triclinic Ba(SeH)2 [P-1] by r2SCAN+rVV10 => volume 26 Å³/atom
cubic La3Th [Pm-3m] by DFT-r2SCAN => volume 35 Å³/atom
orthorhombic CaTa2N4 [Pnma] by DFT-r2SCAN => volume 12 Å³/atom
orthorhombic BaPd [Cmcm] by DFT-r2SCAN => volume 31 Å³/atom
TaS3 [P-1] by r2SCAN+rVV10 => volume 19 Å³/atom; vs expt.: TaS3 (P21/m): volume 18.55 Å³/atom (293 K, diffraction)
cubic Sn2BrF3 [P213] by DFT-r2SCAN => volume 22 Å³/atom
TaSbO4 [Pna21] by r2SCAN+rVV10 => volume 13 Å³/atom; vs expt.: TaSbO4 (Pnna): volume 13.37 Å³/atom (diffraction)
monoclinic CsCu3Te2 [C2/m] by DFT-r2SCAN => volume 26 Å³/atom
beta-brass (CuZn) [Pm-3m] by r2SCAN+rVV10 => volume 12 Å³/atom; vs expt.: volume 12.77 Å³/atom (diffraction)
cubic WReSb [F-43m] by DFT-r2SCAN => volume 19 Å³/atom
tetragonal Li2MgAu3 [P4/mmm] by DFT-r2SCAN => volume 16 Å³/atom
orthorhombic germanium(II) chloride [Pnma] by r2SCAN+rVV10 => volume 25 Å³/atom
monoclinic bismuth sulfide chloride [P21/m] by optB86b-vdW => volume 28 Å³/atom; vs expt.: BiSCl (Pnma): volume 25.33 Å³/atom (diffraction)
Li2SrNF [Cmcm] by r2SCAN+rVV10 => volume 15 Å³/atom
RbYbBr3 [Pnma] by DFT-r2SCAN => volume 35 Å³/atom
cubic Sr3Ca [Pm-3m] by DFT-PBEsol => volume 49 Å³/atom
orthorhombic SrNi2Ga5 [Immm] by DFT-r2SCAN => volume 17 Å³/atom
Li4BN2(N3) [C2/m] by DFT-HSE06 => volume 11 Å³/atom
monoclinic CsAlS2 [C2/c] by r2SCAN+rVV10 => volume 30 Å³/atom
hexagonal Ni3In2Ga [P-6m2] by DFT-r2SCAN => volume 16 Å³/atom
tetragonal TiPt3 [I4/mmm] by DFT-r2SCAN => volume 15 Å³/atom; vs expt.: TiPt3 (P-3m1): volume 14.61 Å³/atom (diffraction)
monoclinic KSbS2 [C2/c] by DFT-r2SCAN => volume 30 Å³/atom
hexagonal TcP [P-6m2] by DFT-r2SCAN => volume 14 Å³/atom
O3-type potassium chromite by r2SCAN+U+rVV10 => volume 12 Å³/atom; vs expt.: volume 11.97 Å³/atom (diffraction)
trigonal BiSnTe [P-3m1] by DFT-r2SCAN => volume 33 Å³/atom
hexagonal NaMgGa4 [P-6m2] by DFT-r2SCAN => volume 19 Å³/atom
orthorhombic lutetium tritelluride [Cmcm] by DFT (LDA) => volume 28 Å³/atom
InTiO3 [P-31m] by DFT-HSE06 => volume 15 Å³/atom
CsPbF3 [Ima2] by DFT-PBEsol => volume 22 Å³/atom; vs expt.: CsPbF3 (Pm-3m): volume 22.12 Å³/atom (diffraction)
triclinic HgC2N3 [P-1] by optB86b-vdW => volume 16 Å³/atom
monoclinic Bi2IBr [C2/m] by r2SCAN+D4 => volume 38 Å³/atom
orthorhombic Si2H2Te [Cmcm] by r2SCAN+rVV10 => volume 21 Å³/atom